Formula	Space group	System	Method	Remark	Result	measured
C3HClS3	P21/c	-	rVV10	-	average electron effective mass 2.52 m0	-
Pb6SiS8	No. 216	-	MACE-MPA-0 (machine-learned potential)	-	enthalpy of formation -0.5 eV per atom	-
Ag3LaAs2	P-3m1	-	HSE06	-	computed minimum direct band gap 0.444 eV; median optical excitation energy 2.436 eV	-
Fe7SnAl4	P-3m1	-	r²SCAN	-	ρ 6.503 g cm⁻³; nearest-neighbor distance averaged over all atoms 2.461 Å; unit cell dimension a 4.184 Å; cell parameter along the c axis 10.40 Å; mean bond length between the Sn site and its 14 nearest neighbours 2.799 Å	-
Y2ScAlN4 (yttrium scandium aluminum nitride)	No. 65	-	PBEsol	-	enthalpy of formation -1.6 eV per atom	-
Fe2CoNi2Ir7 intermetallic	No. 35	-	PET-OMat-S (machine-learned potential)	-	enthalpy of formation 0.0 eV per atom	-
post-perovskite MgGeO3	-	(100) plane strained biaxially by +1%	r²SCAN	-	unit cell dimension a 2.804 Å; lattice parameter b 9.429 Å; cell parameter along the c axis 7.000 Å; ρ 5.201 g cm⁻³; nearest-neighbor distance averaged over all atoms 1.938 Å; shortest bond length from Ge to its first coordination sphere 1.912 Å	unstrained MgGeO3 (ilmenite, R-3): density 4.97 g/cm³
Ti3S4Te2	No. 164	-	HSE06+D3(BJ)	doubtful: it includes the strain energy of another functional's geometry	enthalpy of formation -1.3 eV per atom	-
RbVOI4	No. 12	-	TASK	-	density of states within about 0.2 eV of the Fermi energy 0.306 states/eV per atom; spin polarization ratio near the Fermi energy -28.27 %; maximum spin magnetic moment on a single atom 1.595 μ_B	-
SrAl2ZrO6 (strontium aluminum zirconium oxide)	No. 155	-	HSE06	-	computed minimum direct band gap 5.052 eV	-
C10H6Cl2N2O4	No. 2	-	r2SCAN+D3(BJ)	-	volume per atom 11 A^3/atom	volume 12.18 Å³/atom (230 K, diffraction)
SnSTe	No. 39	-	r2SCAN+rVV10	-	volume per atom 28 A^3/atom	-
AlGa5N5As	P3m1	-	HSE06	-	density of states within about 0.4 eV of the Fermi energy 0.049 states/eV per atom	-
InSnO3 (indium tin oxide)	No. 162	-	HSE06	-	absorption edge at α = 10 μm⁻¹ 3.718 eV; reflectivity R(λ = 589 nm) 11.81 %; refractive index at a wavelength of 589 nm 2.047; k (589 nm) 0.000; refractive index at a wavelength of 193 nm 1.742; k (193 nm) 0.835	-
BeCN2	No. 122	-	evGW0@PBEsol	-	computed E_gap 7.0 eV	-
In2Al3AsSb4	No. 8	same cell size and shape as Ga2Al3AsSb4	HSE06	-	computed E_gap 1.5 eV	-
PtZn intermetallic	No. 59	-	PBEsol	-	enthalpy of formation -0.4 eV per atom	-
BaSrZrTiO6	No. 99	-	PBEsol	-	enthalpy of formation -3.3 eV per atom	-
Mg5La intermetallic	No. 123	-	PBEsol	-	enthalpy of formation 0.0 eV per atom	-
SnIn2GeP4	No. 42	+3% (001) biaxial strain, out-of-plane dimension fixed	PBEsol	-	density of states within about 0.2 eV of the Fermi energy 0.131 states/eV per atom; ΔE vs. the undeformed cell 19.97 meV atom⁻¹; mean in-plane normal stress in the tension-positive convention 4.304 GPa	-
Pd5Cu intermetallic	No. 187	-	PBEsol+DMFT	-	computed E_gap 0.0 eV	-
Ge6Si3C	No. 160	(0001) plane strained biaxially by +1.2%	PET-MAD-S 1.6 (machine-learned potential)	-	ΔE vs. the undeformed cell 3.309 meV atom⁻¹; mean in-plane normal stress in the tension-positive convention 2.146 GPa	-
CuMn2InTe4 (copper manganese indium telluride)	No. 121	-	LDA	-	magnetic moment per atom 0.0 μ_B/atom	-
RhRu7	Fm-3m	-	PBEsol	-	volume per atom 13 A^3/atom	-